DFT results

We ran r²SCAN on Mg2CoVO6 (P2_1/m) and found that its largest atomic spin magnetic moment is 0.000 μ_B.
We ran mBJ on rutile-type NiF2 and found that its largest atomic spin magnetic moment is 1.858 μ_B. In the lab, it shows an ordered moment of 2 μB (tetragonal, for Ni, 23 K).
We ran r²SCAN on FeAlO3 (R32) (remark: not the ground state) and found that its largest atomic spin magnetic moment is 3.895 μ_B.
We ran r²SCAN on Li2FeO3 (Cmc2_1) (under biaxial strain of +1% in the (100) plane) and found that its largest atomic spin magnetic moment is 3.065 μ_B.
When Co4Fe2InGe (P4/nmm) is calculated with PBE, the largest atomic spin magnetic moment is 2.899 μ_B.
We ran rev-vdW-DF2 on CdCl2-type NiCl2 and found that its largest atomic spin magnetic moment is 1.422 μ_B. In the lab, NiCl2 (R-3m) shows an ordered moment of 2.11 μB (CdCl2 type, for Ni).
We ran PBE+U on Li2MnF6 (P4_2/mnm) (under biaxial strain of -2.4% in the (001) plane) and found that its largest atomic spin magnetic moment is 2.542 μ_B.
When Ba5MoV4O15 (Cmmm) is calculated with r²SCAN, the largest atomic spin magnetic moment is 1.460 μ_B.
We ran SCAN on Tl2VCS (P-6m2) (FM) (remark: doubtful) and found that its largest atomic spin magnetic moment is 1.403 μ_B.
We ran r²SCAN on LiCrS2 (C2/m) (+1.6% biaxial strain in the (001) plane) and found that its largest atomic spin magnetic moment is 2.892 μ_B. Measurements on unstrained LiCrS2 (P-3m1) find an ordered moment of 2.26 μB (powder, for Cr, neutron diffraction).
We ran PBEsol on MnS (I-4m2) and found that its largest atomic spin magnetic moment is 3.843 μ_B. When MnS (α, Fm-3m) is measured, the ordered moment is 5 μB (for Mn, low temperature, neutron diffraction).
When BaSrFeBiO6 (F-43m) (at a pressure of 8 GPa) is calculated with PBEsol (remark: not the ground state), the largest atomic spin magnetic moment is 2.229 μ_B.
We ran LDA+U on Li2Co3F8 (R-3m) and found that its largest atomic spin magnetic moment is 2.697 μ_B.
When InCrO3 (R3c) (under biaxial strain of -1% in the (11-20) plane) is calculated with LDA, the largest atomic spin magnetic moment is 3.005 μ_B. In experiments on InCrO3 (Pnma), the ordered moment is 2.5 μB (for Cr, at 1.5 K, by neutron diffraction, on a polycrystal).
When LaBi2FeO6 (R3) is calculated with PBE0, the largest atomic spin magnetic moment is 4.195 μ_B.
We ran PBE on CoAl2O4 spinel (+3.6% (001) biaxial strain, out-of-plane dimension fixed) and found that its largest atomic spin magnetic moment is 2.698 μ_B. In experiments on unstrained CoAl2O4 (spinel, Fd-3m), the ordered moment is 2.4 μB (powder, for Co, 1.6 K, zero-field 59Co NMR with measured hyperfine coupling).
When MgNiCo4O8 (F-43m) is calculated with PBEsol, the largest atomic spin magnetic moment is 1.185 μ_B.
We ran r²SCAN on KTiOSe (Pmm2) and found that its largest atomic spin magnetic moment is 0.886 μ_B.
We ran PBE on Zn2Ni3O5 (R-3m) (AFM stacking of FM (11-20) layers) and found that its largest atomic spin magnetic moment is 1.426 μ_B and its ΔE relative to the ferromagnetic (FM) start is 99.99 meV per Ni atom.
When AgCrTe2 (R3m) (under biaxial strain of +2% in the (0001) plane) is calculated with revPBE+U, the largest atomic spin magnetic moment is 3.674 μ_B.
When HfVTi2O8 (Cmmm) (uniaxial ε_[100] = +1.6%, ε⊥ = 0) is calculated with PBEsol, the largest atomic spin magnetic moment is 0.865 μ_B, the E_strain is 3.510 meV atom⁻¹ and the σ (uniaxial, tension positive) is 6.890 GPa.
When BaNi9Sb5 (P63/mmc) is calculated with PBE, the largest atomic spin magnetic moment is 0.000 μ_B.
When CaMnGeO5 (C2/c) is calculated with PBE+U, the largest atomic spin magnetic moment is 3.110 μ_B.
We ran WC on Eu2SrPBi (P4/mmm) (fixed Ba2SrPBi cell) and found that its largest atomic spin magnetic moment is 6.845 μ_B.
When FeBi6Ti4O18 (Fmm2) is calculated with r²SCAN, the largest atomic spin magnetic moment is 3.680 μ_B.
We ran PBEsol on Eu3In2O5F2 (I4/mmm) (fixed Ba3In2O5F2 cell) and found that its largest atomic spin magnetic moment is 6.893 μ_B.
When CaTi2S4 (Fd-3m) is calculated with PBEsol, the largest atomic spin magnetic moment is 0.623 μ_B and the structural energy difference relative to the P2/m form is 209.2 meV atom⁻¹.
When Li2FeVF7 (Imm2) is calculated with PBE+U, the largest atomic spin magnetic moment is 3.780 μ_B.
We ran r²SCAN on HgV2P2O10 (Fdd2) and found that its largest atomic spin magnetic moment is 1.070 μ_B.
We ran PBE+U on Li2MnF4 (Cmmm) (+2% (001) biaxial strain, out-of-plane dimension fixed) and found that its largest atomic spin magnetic moment is 4.688 μ_B.
When hcp Tm (under biaxial strain of +1.5% in the (0001) plane) is calculated with LDA, the largest atomic spin magnetic moment is 1.175 μ_B, the E_strain is 2.790 meV atom⁻¹ and the mean in-plane normal stress in the tension-positive convention is 1.142 GPa. When unstrained Tm (hexagonal, P63/mmc) is measured, the ordered moment is 7 μB (for Tm, neutron diffraction).
When ThDy (Pm-3m) is calculated with PBEsol (remark: not the ground state), the largest atomic spin magnetic moment is 4.699 μ_B.